Simulation summary

rhombohedral MgGeO3 [#155] (under biaxial strain of +2.4% in the (0001) plane, other dimensions fixed) was studied in HSE06, where its calculated smallest direct gap equals 4.450 eV. In experiments on unstrained MgGeO3 (Pbca), the optical gap is 5.68 eV (polycrystal, 295 K, diffuse reflectance).
Ba2LaAsO6 [Fm-3m] was studied in PBEsol, where its calculated smallest direct gap equals 3.772 eV.